crystal  symmetry  system  method  heat of formation [eV atom⁻¹]  experiment
CrLi3Cs2Te4  Ibam  -  r2SCAN  -1.03  -
Sr2NaBrO6  C2/m  -  r2SCAN  -1.55  -
CaLiSb  F-43m  -  r2SCAN  -0.94  -
NiMn7O12  C2/c  -  r2SCAN+U  -1.93  -
CrGa2S4  C2/m  -  r2SCAN+rVV10  -0.84  -
OsSr2NaO6  P2_1/c  -  r2SCAN  -2.19  -
MnGd2Te4  Fd-3m  -  r2SCAN  -1.33  -
TiLu2PbO6  P2_1/m  -  r2SCAN  -3.14  -
plutonium oxychloride (PuOCl)  P4/nmm  -  r2SCAN  -3.13  formation enthalpy = -930.9 kJ/mol (298.15 K, NEA critical review)
NiCrO5P  Pnma  -  r2SCAN  -2.15  -
Al3Zr11Sc2  I4/mmm  -  r2SCAN  -0.21  -
CuInGeS4  I-4  -  r2SCAN+rVV10  -0.55  -
tetragonal gadolinium dicarbide  -  -  r2SCAN  -0.31  formation enthalpy = -101.2 kJ/mol, or -0.3496 eV/atom (298 K, solid-state galvanic cell)
PtKSbTe4  P2/m  NM calculation  r2SCAN  -0.42  -
Ta3TeI4Br3  P3m1  -  r2SCAN+rVV10  -0.74  -
VRaN2F4  I-4m2  -  HSE06  -2.55  -
Gd2NbPt5Se  P4/nmm  -  r2SCAN  -1.16  -
Eu2PF2  P-3m1  -  r2SCAN  -2.98  -
Ni19O21  Immm  -  r2SCAN+U  -1.11  -
Cu3Mo4O12  Im-3  -  PBEsol  -1.60  -
Ag2IrO6As  P-1  -  r2SCAN  -0.75  -
sodium antimonate (NaSbO3)  Imma  -  r2SCAN  -1.73  -
Fe2CuNaO4  Pc  -  r2SCAN  -1.47  -
NiMoP  P-62m  -  PBE  -0.58  -